DFT results

Task: estimate the DFT-PBE result for ordered CdSe0.25Te0.75 (P3m1, no. 156) (+2% biaxial strain in the (0001) plane).
Answer: a-axis lattice constant 4.699 Å, unit cell dimension c 14.85 Å, density ρ 5.332 g/cc, mean NN distance 2.819 Å, distance from cadmium to the closest atom in its first coordination shell 2.694 Å and longest center-to-vertex distance in the Cd coordination polyhedron 2.877 Å

Task: estimate the DFT-PBEsol result for ordered W0.5Mo0.5O3 (P4cc, no. 103) (+0.75% uniaxial strain along [001]).
Answer: a-axis lattice constant 5.206 Å, unit cell dimension c 7.992 Å, density ρ 5.761 g/cc, mean NN distance 1.816 Å, distance from tungsten to the closest atom in its first coordination shell 1.764 Å and longest center-to-vertex distance in the W coordination polyhedron 1.901 Å

Q: What does DFT-PBEsol give for an ultrathin sheet of W3MoSe6Te2?
A: The a-axis lattice constant is 6.652 Å, the length of lattice vector b is 11.50 Å, the mean NN distance is 2.551 Å, the out-of-plane distance between the outermost atoms is 3.566 Å, the distance from tungsten to the closest atom in its first coordination shell is 2.519 Å and the longest center-to-vertex distance in the W coordination polyhedron is 2.713 Å.

Task: estimate the DFT (r2SCAN) result for LiPbSi (P63/mmc).
Answer: a-axis lattice constant 4.961 Å, unit cell dimension c 5.959 Å, density ρ 6.334 g/cc and mean NN distance 2.903 Å

When unstrained HfO2 (phase not stated) is measured, the density is 10.108 g/cm³ (X-ray diffraction).
Task: estimate the DFT-PBE result for ferroelectric orthorhombic HfO2 (+0.75% biaxial strain in the (001) plane).
Answer: a-axis lattice constant 5.307 Å, length of lattice vector b 5.086 Å, unit cell dimension c 5.058 Å, density ρ 10.24 g/cc, mean NN distance 2.072 Å and distance from oxygen to the closest atom in its first coordination shell 2.046 Å

Task: estimate the DFT-PBEsol result for AuAsO2 (R-3m, no. 166).
Answer: a-axis lattice constant 3.235 Å, unit cell dimension c 18.77 Å, density ρ 8.903 g/cc and mean NN distance 2.067 Å

Q: What does DFT-PBEsol give for SnTa3S6 (P63/mcm, no. 193)?
A: The a-axis lattice constant is 5.728 Å, the unit cell dimension c is 14.50 Å, the density ρ is 6.883 g/cc, the mean NN distance is 2.496 Å, the distance from tantalum to the closest atom in its first coordination shell is 2.458 Å and the longest center-to-vertex distance in the Ta coordination polyhedron is 2.475 Å.

Q: What does rev-vdW-DF2 give for ordered GeS0.5Se0.5 (Pmn21, no. 31) (+3% biaxial strain in the (010) plane)?
A: The a-axis lattice constant is 3.899 Å, the length of lattice vector b is 21.31 Å, the unit cell dimension c is 4.495 Å, the density ρ is 4.558 g/cc, the mean NN distance is 2.505 Å and the distance from germanium to the closest atom in its first coordination shell is 2.435 Å.

Task: estimate the DFT-PBEsol result for NiPtRu2Ge4 (Pm, no. 6) (-1% uniaxial strain along [100]).
Answer: a-axis lattice constant 5.675 Å, length of lattice vector b 3.224 Å, unit cell dimension c 12.78 Å, density ρ 10.60 g/cc, mean NN distance 2.427 Å and distance from platinum to the closest atom in its first coordination shell 2.463 Å

Q: What does DFT-PBEsol give for SnPb2Se2Te (I4mm, no. 107)?
A: The a-axis lattice constant is 4.374 Å, the unit cell dimension c is 18.52 Å, the density ρ is 7.670 g/cc, the mean NN distance is 3.000 Å, the distance from selenium to the closest atom in its first coordination shell is 2.953 Å and the longest center-to-vertex distance in the Se coordination polyhedron is 3.170 Å.

Task: estimate the DFT-PBEsol result for AuK2As (Cmcm, no. 63) (+1% biaxial strain in the (001) plane).
Answer: a-axis lattice constant 10.01 Å, length of lattice vector b 7.621 Å, unit cell dimension c 6.108 Å, density ρ 4.988 g/cc, mean NN distance 2.938 Å and distance from gold to the closest atom in its first coordination shell 2.497 Å

Task: estimate the DFT-PBE result for WMo7 (P2/m) (+1.6% biaxial strain in the (100) plane).
Answer: a-axis lattice constant 2.705 Å, length of lattice vector b 9.096 Å, unit cell dimension c 5.331 Å, density ρ 11.00 g/cc, mean NN distance 2.705 Å and distance from molybdenum to the closest atom in its first coordination shell 2.705 Å

Task: estimate the DFT-PBEsol result for RuTiSr2O6 (P4/mmm, no. 123) (-1.5% biaxial strain in the (001) plane).
Answer: a-axis lattice constant 3.826 Å, unit cell dimension c 7.913 Å, density ρ 6.024 g/cc, mean NN distance 2.079 Å, distance from oxygen to the closest atom in its first coordination shell 1.913 Å and longest center-to-vertex distance in the O coordination polyhedron 2.005 Å

Q: What does DFT-PBEsol give for PbCsBr2I (P4/mmm, no. 123) (+1.6% uniaxial strain along [110])?
A: The a-axis lattice constant is 5.896 Å, the unit cell dimension c is 6.280 Å, the density ρ is 4.769 g/cc, the mean NN distance is 3.220 Å, the distance from iodine to the closest atom in its first coordination shell is 3.140 Å and the longest center-to-vertex distance in the I coordination polyhedron is 3.140 Å.

Measurements on unstrained Si3N4 (P63/m) find a density of 3.2 g/cm³ (ceramic, hot-pressed, >95% Si3N4). Measurements on unstrained Si3N4 (β, P63/m) find a = 7.607, c = 2.911 Å.
Task: estimate the DFT-PBEsol result for beta-Si3N4 (P63/m, no. 176) (-1.6% biaxial strain in the (0001) plane).
Answer: a-axis lattice constant 7.505 Å, unit cell dimension c 2.933 Å, density ρ 3.257 g/cc, mean NN distance 1.718 Å, distance from nitrogen to the closest atom in its first coordination shell 1.714 Å and longest center-to-vertex distance in the N coordination polyhedron 1.733 Å

Q: What does DFT-PBEsol give for IrAgGa6 (P-6m2) (at 4 GPa)?
A: The a-axis lattice constant is 4.379 Å, the unit cell dimension c is 7.958 Å, the density ρ is 9.027 g/cc, the mean NN distance is 2.563 Å, the distance from iridium to the closest atom in its first coordination shell is 2.528 Å and the longest center-to-vertex distance in the Ir coordination polyhedron is 2.853 Å.

Task: estimate the rev-vdW-DF2 result for Ge2Y2Te5 (P-3m1, no. 164).
Answer: a-axis lattice constant 4.296 Å, unit cell dimension c 17.40 Å, density ρ 5.737 g/cc, mean NN distance 2.989 Å, distance from germanium to the closest atom in its first coordination shell 2.996 Å and longest center-to-vertex distance in the Ge coordination polyhedron 3.025 Å

When TiSi (Pnma) is measured, a = 6.55, b = 3.64, c = 4.99 Å (published cell of synthetic TiSi, on the paper's own axes). When unstrained TiSi (orthorhombic, Pnma) is measured, the density is 4.24 g/cm³.
Q: What does DFT (r2SCAN) give for B27 TiSi (+2.4% biaxial strain in the (001) plane)?
A: The a-axis lattice constant is 6.666 Å, the length of lattice vector b is 3.720 Å, the unit cell dimension c is 4.933 Å, the density ρ is 4.123 g/cc, the mean NN distance is 2.492 Å and the distance from titanium to the closest atom in its first coordination shell is 2.564 Å.

Task: estimate the r²SCAN+D3(BJ) result for PtHfS2Se2 (P3m1, no. 156) (+2% uniaxial strain along [1-100]).
Answer: a-axis lattice constant 3.698 Å, unit cell dimension c 23.08 Å, density ρ 7.326 g/cc, mean NN distance 2.508 Å, distance from sulfur to the closest atom in its first coordination shell 2.425 Å and longest center-to-vertex distance in the S coordination polyhedron 2.549 Å

Q: What does DFT-PBEsol give for AlCrTiC (P3m1, no. 156) (+1.5% uniaxial strain along [0001])?
A: The a-axis lattice constant is 2.907 Å, the unit cell dimension c is 26.59 Å, the density ρ is 4.740 g/cc, the mean NN distance is 2.180 Å, the distance from titanium to the closest atom in its first coordination shell is 2.067 Å and the longest center-to-vertex distance in the Ti coordination polyhedron is 2.072 Å.

Q: What does DFT-PBEsol give for Ba2Bi2O2Se3 (C2/m) (+0.75% uniaxial strain along [010])?
A: The a-axis lattice constant is 13.88 Å, the length of lattice vector b is 4.201 Å, the unit cell dimension c is 9.752 Å, the density ρ is 6.767 g/cc, the mean NN distance is 2.490 Å and the distance from barium to the closest atom in its first coordination shell is 2.600 Å.

Q: What does DFT-PBE give for ordered Sn0.125Si0.375Ge0.5 (P-4m2, no. 115) (-0.8% uniaxial strain along [001])?
A: The a-axis lattice constant is 4.070 Å, the unit cell dimension c is 11.42 Å, the density ρ is 4.332 g/cc, the mean NN distance is 2.464 Å, the distance from germanium to the closest atom in its first coordination shell is 2.438 Å and the longest center-to-vertex distance in the Ge coordination polyhedron is 2.615 Å.

Task: estimate the DFT-PBE result for Mn3Ta3Sb2 (Pmm2, no. 25) (-2.4% biaxial strain in the (010) plane).
Answer: a-axis lattice constant 4.954 Å, length of lattice vector b 5.292 Å, unit cell dimension c 4.923 Å, density ρ 12.24 g/cc, mean NN distance 2.562 Å and distance from antimony to the closest atom in its first coordination shell 2.711 Å

Experimentally, Si2N2O (Cmc21) has a = 8.871, b = 5.491, c = 4.85 Å (diffraction, on the paper's own axes). Experimentally, Si2N2O (sinoite, Cmc21) at ambient pressure has a density of 2.84 g/cm³.
Task: estimate the DFT-PBE result for Si2N2O (Cmc21) (at 10 GPa).
Answer: a-axis lattice constant 8.751 Å, length of lattice vector b 5.336 Å, unit cell dimension c 4.773 Å, density ρ 2.985 g/cc, mean NN distance 1.662 Å and distance from nitrogen to the closest atom in its first coordination shell 1.712 Å

As measured, AlCo (B2, Pm-3m) has a density of 6.14 g/cm³ (from lattice parameters).
Task: estimate the DFT-PBEsol result for AlCo (R-3m, no. 166) (no spin).
Answer: a-axis lattice constant 2.668 Å, unit cell dimension c 11.53 Å, density ρ 6.022 g/cc and mean NN distance 2.463 Å

In the lab, KI (Fm-3m) at ambient pressure shows a density of 3.1 g/cm³. In the lab, KI (cubic, Fm-3m) at ambient pressure shows a = 7.066 Å.
Task: estimate the DFT (r2SCAN) result for KI (Fm-3m, no. 225) (at 4.5 GPa).
Answer: a-axis lattice constant 6.608 Å, density ρ 3.821 g/cc, mean NN distance 3.304 Å, distance from potassium to the closest atom in its first coordination shell 3.304 Å, longest center-to-vertex distance in the K coordination polyhedron 3.304 Å and volume change -19.21 %

Task: estimate the DFT (r2SCAN) result for Hf3ZrO8 (P1).
Answer: a-axis lattice constant 5.026 Å, length of lattice vector b 5.053 Å, unit cell dimension c 5.238 Å, density ρ 9.421 g/cc, mean NN distance 2.057 Å and distance from hafnium to the closest atom in its first coordination shell 2.022 Å

Q: What does DFT-PBEsol give for Bi4CrMo (C2, no. 5) (+3% uniaxial strain along [001])?
A: The a-axis lattice constant is 12.38 Å, the length of lattice vector b is 6.715 Å, the unit cell dimension c is 9.611 Å, the density ρ is 10.64 g/cc, the mean NN distance is 2.797 Å and the distance from molybdenum to the closest atom in its first coordination shell is 2.778 Å.

Q: What does DFT-PBE give for an ultrathin sheet of SnSr3O4?
A: The a-axis lattice constant is 4.987 Å, the length of lattice vector b is 5.144 Å, the mean NN distance is 2.316 Å and the out-of-plane distance between the outermost atoms is 2.647 Å.

Q: What does DFT-PBE give for Al3Ni2Rh (P-3m1, no. 164)?
A: The a-axis lattice constant is 4.150 Å, the unit cell dimension c is 5.102 Å, the density ρ is 6.572 g/cc and the mean NN distance is 2.530 Å.

Q: What does DFT-PBEsol give for Zn3HgS3Te (Cm, no. 8) (-0.75% uniaxial strain along [001])?
A: The a-axis lattice constant is 14.92 Å, the length of lattice vector b is 3.968 Å, the unit cell dimension c is 6.839 Å, the density ρ is 5.714 g/cc, the mean NN distance is 2.403 Å and the distance from sulfur to the closest atom in its first coordination shell is 2.349 Å.

Q: What does DFT-PBE give for Sn2Ni3Mn3 (Pm, no. 6)?
A: The a-axis lattice constant is 5.432 Å, the length of lattice vector b is 4.363 Å, the unit cell dimension c is 5.474 Å, the density ρ is 8.454 g/cc, the mean NN distance is 2.555 Å and the ∠(a, c) of the conventional cell is 118.9 °.